When TiCoAl5 (P4/mmm) is calculated with mBEEF, the DOS near EF (about ±0.2 eV) is 0.352 states/eV per atom. We ran r2SCAN on NiPt (R-3m) (biaxial ε∥ = +1.5%, (10-10) plane) and found that its DOS near EF (about ±0.2 eV) is 0.595 states/eV per atom, its mean magnitude of the group velocity on the Fermi surface is 5.564 10⁵ m/s, its electron spin polarization in an energy window around EF is -39.04 %, its maximum spin magnetic moment on a single atom is 1.004 Bohr magnetons, its strain-induced change in total energy is 6.954 meV atom⁻¹ and its mean biaxial stress (tension positive) is 5.372 GPa. When unstrained Ni0.5Pt0.5 (alloy, Fm-3m) is measured, the ordered moment is 0.28 μB (for Ni, magnetic diffuse neutron scattering). We ran PBEsol on CaMn2P2 (P-3m1) (-1.5% uniaxial strain parallel to [0001]) and found that its DOS near EF (about ±0.2 eV) is 0.678 states/eV per atom, its electron spin polarization in an energy window around EF is 10.22 %, its maximum spin magnetic moment on a single atom is 1.632 Bohr magnetons, its strain-induced change in total energy is 1.877 meV atom⁻¹ and its tension-positive uniaxial stress is -2.467 GPa. In experiments on unstrained CaMn2P2 (P-3m1), the ordered moment is 4.2 μB (single crystal, for Mn, 6 K, single-crystal neutron diffraction). We ran HSE06 on Be5Zr (P6/mmm) and found that its DOS near EF (about ±0.2 eV) is 0.214 states/eV per atom. We ran WC on D022 Pd3In (under 2.5 GPa pressure) and found that its DOS near EF (about ±0.2 eV) is 0.431 states/eV per atom and its mean magnitude of the group velocity on the Fermi surface is 6.113 10⁵ m/s. We ran r2SCAN on Pd4S (P-421c) (+3.6% uniaxial strain along [100]) and found that its DOS near EF (about ±0.2 eV) is 0.522 states/eV per atom, its strain-induced change in total energy is 7.742 meV atom⁻¹ and its tension-positive uniaxial stress is 4.564 GPa. When Pt2SSe2Te (P3m1) is calculated with LDA (VWN), the DOS near EF (about ±0.2 eV) is 0.304 states/eV per atom. When WMoSn (I4/mmm) (biaxial ε∥ = +0.5%, (001) plane) is calculated with WC, the DOS near EF (about ±0.2 eV) is 0.360 states/eV per atom. We ran r2SCAN on YNi4Si (Cmmm) and found that its DOS near EF (about ±0.2 eV) is 0.584 states/eV per atom. When MnAu4 (I4/m) is calculated with r2SCAN, the DOS near EF (about ±0.2 eV) is 0.288 states/eV per atom, the electron spin polarization in an energy window around EF is -6.40 % and the maximum spin magnetic moment on a single atom is 4.359 Bohr magnetons. As measured, it has an ordered moment of 4.15 μB (for Mn). We ran MS2 on SrRuIrSi2 (I-4m2) and found that its DOS near EF (about ±0.2 eV) is 0.459 states/eV per atom. When Ru2Al3 (I4/mmm) (-4.5% biaxial strain parallel to (110), zero out-of-plane strain) is calculated with PBEsol, the DOS near EF (about ±0.2 eV) is 0.239 states/eV per atom, the strain-induced change in total energy is 89.94 meV atom⁻¹ and the mean biaxial stress (tension positive) is -26.94 GPa. We ran r2SCAN+SOC on MoPtTe4 (P-3m1) (remark: doubtful: the run may have ended in a false, metastable or unconverged electronic or spin state) and found that its DOS near EF (about ±0.2 eV) is 0.638 states/eV per atom and its maximum spin magnetic moment on a single atom is 0.024 Bohr magnetons. When L12 TiRh3 (-3% uniaxial strain parallel to [001]) is calculated with PBEsol, the DOS near EF (about ±0.2 eV) is 0.917 states/eV per atom, the mean magnitude of the group velocity on the Fermi surface is 4.074 10⁵ m/s, the strain-induced change in total energy is 10.41 meV atom⁻¹ and the tension-positive uniaxial stress is -7.967 GPa. When V4AgAlC2 (P-6m2) is calculated with optB86b-vdW, the DOS near EF (about ±0.2 eV) is 0.567 states/eV per atom. We ran PBEsol on Hf2TaMoC4 (I4/mmm) and found that its DOS near EF (about ±0.2 eV) is 0.305 states/eV per atom, its G_Hill is 210.5 GPa, its Hill Young's modulus EH is 510.6 GPa, its c11 is 649.8 GPa, its c12 is 130.0 GPa and its c13 is 113.9 GPa.